First-principles data

crystal & space group & case & measured & functional & remark & result \\
\hline
tetragonal Ni3CoGe8 & P4/mmm, tetragonal & - & - & SevenNet-l3i5 (machine-learned potential) & - & elastic constant C44 16.31 GPa \\
hexagonal BiGa2Cl & P-6m2, hexagonal & - & - & r2SCAN+rVV10 & - & theoretical band gap 0.00 eV \\
tetragonal ordered Zr0.5Ti0.5N & P4/mmm, tetragonal & uniaxially strained by -0.5% along [001] & - & DFT-PBE & - & volume 10.9 Å³/atom \\
trigonal ordered AlSe0.75S0.25 & P3m1, trigonal & (0001) biaxial strain, ε = +3% & - & rev-vdW-DF2 & - & theoretical band gap 1.04 eV \\
rhombohedral ordered AlP0.5As0.5 & R3m, rhombohedral & uniaxially strained by +1.5% along [0001] & - & HSE06@PBE & - & theoretical smallest direct gap 2.854 eV \\
α-Sn & Fd-3m & - & Sn (alpha-Sn, diamond structure, Fd-3m): highest zone-centre phonon = 197 cm⁻¹ (film, Raman spectroscopy) & LAK & without LO-TO splitting & highest zone-center phonon 179 cm-1 \\
rhombohedral ordered Sn0.2Si0.8C & R3m, rhombohedral & pressure: 6 GPa & - & PET-MAD-S 1.6 (machine-learned potential) & - & lowest optical phonon at the zone centre (negative if imaginary) 100.8 cm⁻¹ \\
15R-zinc(II) sulfide & - & - & volume = 19.85 Å³/atom (15-layer polytype, diffraction) & PET-OMat-S (machine-learned potential) & - & volume 20.2 Å³/atom \\
cubic AlMn2Nb & Fm-3m, cubic & AFM stacking of FM (111) layers & - & DFT-PBE & - & magnetic moment 0.00 μB/atom \\
tetragonal YScN2 & P4/mmm, tetragonal & - & - & DFT-PBEsol & - & volume 12.8 Å³/atom \\
rhombohedral AlGaAsSb & R3m, rhombohedral & - & - & PW91 & - & theoretical smallest direct gap 0.229 eV \\
trigonal InBN2 & P3m1, trigonal & - & - & DFT (LDA) & - & electron effective mass 0.16 m_e \\
NiAs-type ferrous selenide & - & - & - & SCAN & - & density of states within about 0.2 eV of the Fermi level 1.045 states/eV per atom; spin polarisation near the Fermi level -42.53 %; largest spin moment on one atom 2.852 μB \\
orthorhombic OsCa2O4 & Cmce, orthorhombic & - & - & optB88-vdW & - & density of states within about 0.4 eV of the Fermi level 0.444 states/eV per atom; spin polarisation near the Fermi level -10.83 %; largest spin moment on one atom 0.621 μB \\
Ag3Cu3Sn2 & Pmm2 & -2% biaxial strain in the (001) plane & - & DFT-PBEsol & doubtful: the k-mesh, or the interpolation on it, may be too coarse & density of states within about 0.2 eV of the Fermi level 0.271 states/eV per atom \\
tetragonal Sr2NaSiCl & P4mm, tetragonal & - & - & DFT-PBEsol & - & lowest optical phonon at the zone centre (negative if imaginary) 14.61 cm⁻¹ \\